r2SCAN+rVV10 predicts that Zr3SSeTe4 (space group P3m1) ((0001) in-plane biaxial strain of +1%) (remark: without LO-TO splitting) has a highest optical phonon frequency at Γ of 277 1/cm.
PBEsol gives Cs2Bi2O5 (space group P1) (-2.25% uniaxial strain along [100], other dimensions held) (remark: without LO-TO splitting) a highest optical phonon frequency at Γ of 574 1/cm.
Experiment gives Sb2Te (P-3m1) a highest zone-centre phonon of 162 cm⁻¹ (film, Raman at room temperature). BEEF-vdW predicts that hexagonal Sb2Te (+3% equibiaxial strain in (0001), other strain components zero) (remark: without LO-TO splitting) has a highest optical phonon frequency at Γ of 160 1/cm.
r2SCAN+D4 gives the potassium copper chloride KCuCl2 (space group I-42d) ((001) in-plane biaxial strain of -1.5%) (remark: without LO-TO splitting) a highest optical phonon frequency at Γ of 273 1/cm.
HSE06 predicts that the titanium zinc silicide TiZn2Si (space group P4/mmm) (+2% equibiaxial strain in (001), other strain components zero) (remark: without LO-TO splitting) has a highest optical phonon frequency at Γ of 299 1/cm.
PBEsol predicts that Zn3AsI3 (space group Pm) (remark: without LO-TO splitting) has a highest optical phonon frequency at Γ of 284 1/cm.
r²SCAN predicts that Na2CaGeCl6 (space group R3) ((0001) in-plane biaxial strain of -0.75%) (remark: without LO-TO splitting) has a highest optical phonon frequency at Γ of 242 1/cm.
MACE-MPA-0 (machine-learned potential) gives the magnesium iron oxide MgFeO2 (space group P4/mmm) (remark: without LO-TO splitting) a highest optical phonon frequency at Γ of 339 1/cm.
PBEsol gives Zn4SeTe3 (space group Cmmm) (remark: without LO-TO splitting) a highest optical phonon frequency at Γ of 160 1/cm.
r2SCAN+D3(BJ)-ATM gives CsScS2O8 (space group P-3m1) (remark: without LO-TO splitting) a highest optical phonon frequency at Γ of 1293 1/cm.
r²SCAN gives Al2PSb (space group R3m) (remark: without LO-TO splitting) a highest optical phonon frequency at Γ of 418 1/cm.
PET-OMAD-S (machine-learned potential) predicts that Ga2PN (space group P4/mmm) (remark: without LO-TO splitting) has a highest optical phonon frequency at Γ of 403 1/cm.
PET-OMAD-S (machine-learned potential) predicts that the magnesium phosphide MgP2 (space group I4122) (remark: without LO-TO splitting) has a highest optical phonon frequency at Γ of 431 1/cm.
PET-MAD-S 1.6 (machine-learned potential) gives Sn2Pb3Se6 (space group C2) (remark: without LO-TO splitting) a highest optical phonon frequency at Γ of 163 1/cm.
PET-OMat-S (machine-learned potential) predicts that NiAu2Sn2 (space group P-6m2) (remark: without LO-TO splitting) has a highest optical phonon frequency at Γ of 180 1/cm.
LDA predicts that SnGeO2 (space group P4mm) (-4.5% biaxial strain in the (001) plane, other dimensions held) (remark: without LO-TO splitting) has a highest optical phonon frequency at Γ of 577 1/cm.
PET-MAD-S 1.6 (machine-learned potential) predicts that the V-Nb-Rh compound VNbRh6 (space group P4/mmm) (remark: without LO-TO splitting) has a highest optical phonon frequency at Γ of 241 1/cm.
HSE06 predicts that Sc3PS2 (space group Immm) (remark: without LO-TO splitting) has a highest optical phonon frequency at Γ of 373 1/cm.
PBEsol gives BaCaPI (space group R3m) (remark: without LO-TO splitting) a highest optical phonon frequency at Γ of 234 1/cm.
r²SCAN gives BaFeSeO6 (space group P312) (remark: doubtful; without LO-TO splitting) a highest optical phonon frequency at Γ of 723 1/cm.
PBEsol predicts that K2Ga2S2TeSe (space group Pm) (remark: without LO-TO splitting) has a highest optical phonon frequency at Γ of 463 1/cm.
PET-OMat-S (machine-learned potential) predicts that V9Ti2Re (space group Cmmm) (+2% biaxial strain in the (010) plane) (remark: without LO-TO splitting) has a highest optical phonon frequency at Γ of 263 1/cm.
optB88-vdW predicts that the Sr-Mg-Cu compound SrMg2Cu2 (space group I4/mmm) (remark: without LO-TO splitting) has a highest optical phonon frequency at Γ of 277 1/cm.
PBEsol predicts that Rb3K3OS2 (space group Fmm2) (remark: without LO-TO splitting) has a highest optical phonon frequency at Γ of 360 1/cm.